Simulation summary

[vdW-DF3-opt1] C27H20OSe2 (P-1, no. 2): hole eff. mass (directional harmonic avg.) = 4.986 m_e
[DFT (LDA)] NiPdZn10 (Imm2, no. 44), +1.5% [010] uniaxial strain: computed energy gap = 0.00 eV
[MACE-MPA-0 (machine-learned potential)] LiIrGe2O6 (R3, no. 146): Voigt–Reuss–Hill shear modulus = 53.98 GPa, VRH-averaged elastic modulus E = 142.8 GPa, stiffness matrix element C11 = 243.0 GPa, stiffness matrix element C12 = 102.3 GPa, stiffness matrix element C13 = 83.97 GPa, stiffness matrix element C33 = 194.7 GPa
[hybrid DFT (HSE06)] RhZn7 (Fm-3m): computed energy gap = 0.00 eV
[rSCAN] cesium sodium scandium chloride double perovskite, +2% biaxial strain parallel to (001): average volume per atom = 29.5 Å^3/atom
[r2SCAN+rVV10] Ba6MgPbO2 (Fm-3m), +1% biaxial strain in the (001) plane: average volume per atom = 33.6 Å^3/atom
[hybrid DFT (HSE06)] MgAl2O4 (magnesium aluminum oxide) (R3m, no. 160), -2.4% [11-20] uniaxial strain (remark: doubtful): hole eff. mass (directional harmonic avg.) = 1.814 m_e
[hybrid DFT (HSE06)] IrCo2PdGa4 (C2/m, no. 12), C2/m-type ordering (remark: doubtful: it includes the strain energy of another functional's geometry): enthalpy of formation = -0.51 eV/atom
[r2SCAN+D3(BJ)] 1T'-tantalum(IV) telluride: average volume per atom = 26.5 Å^3/atom [observed: volume = 26.32 Å³/atom (diffraction)]
[v2-sregTM] Zr2MoSn2Se10 (P3m1): average DOS within approximately ±0.4 eV of the Fermi level = 0.262 states/eV per atom
[evGW@r2SCAN] LaY2O4I (P4/mmm, no. 123): computed smallest direct gap = 3.501 eV
[HSE06+D3(BJ)] CuC2N3 (copper(I) dicyanamide) (Cmcm, no. 63), applied [001]–[100] shear of +1.2%: computed energy gap = 3.42 eV
[DFT (PBEsol)] Co3Fe3Cu2 (Cmmm, no. 65) (remark: without LO-TO splitting): maximum zone-center phonon frequency (no LO-TO splitting) = 297 cm⁻¹
[DFT (PBEsol)] NaBa2O6Br (Fm-3m, no. 225): average volume per atom = 13.5 Å^3/atom
[DFT (r2SCAN)] Be2BO3H (R-3c, no. 167): average volume per atom = 9.5 Å^3/atom
[AM05] ordered AlP0.5Sb0.5 (P3m1, no. 156), using the Ga2PSb cell parameters: computed smallest direct gap = 0.313 eV
[M05] Sr2Ag2Bi2Se3S3 (Pm, no. 6): computed smallest direct gap = 2.950 eV
[DFT (PBEsol)] Hf3FeIr2 (P4/mmm, no. 123), -2.4% biaxial strain parallel to (001): average volume per atom = 16.4 Å^3/atom
[rVV10] α-PbO (P4/nmm), +2% uniaxial strain along [110]: average volume per atom = 20.9 Å^3/atom [observed: unstrained PbO (P4/nmm): volume = 19.64 Å³/atom (2 K, diffraction)]
[DFT (r2SCAN)] RhPt5 (P4/mmm, no. 123), +3% biaxial strain parallel to (001): (001) out-of-plane strain = -4.061 %
[SevenNet-l3i5 (machine-learned potential)] Mn5B2 (C2/c, no. 15): incompressibility = 261 GPa
[DFT (LDA)] Co4LiGaGe2 (P4/mmm): average DOS within approximately ±0.2 eV of the Fermi level = 0.642 states/eV per atom
[DFT (PBEsol)] Tl2ZnF4 (I4/mmm): electron effective mass m* = 0.45 m_e
[DD-r2SCANH] Ba3PSb (Pmmn): computed energy gap = 1.28 eV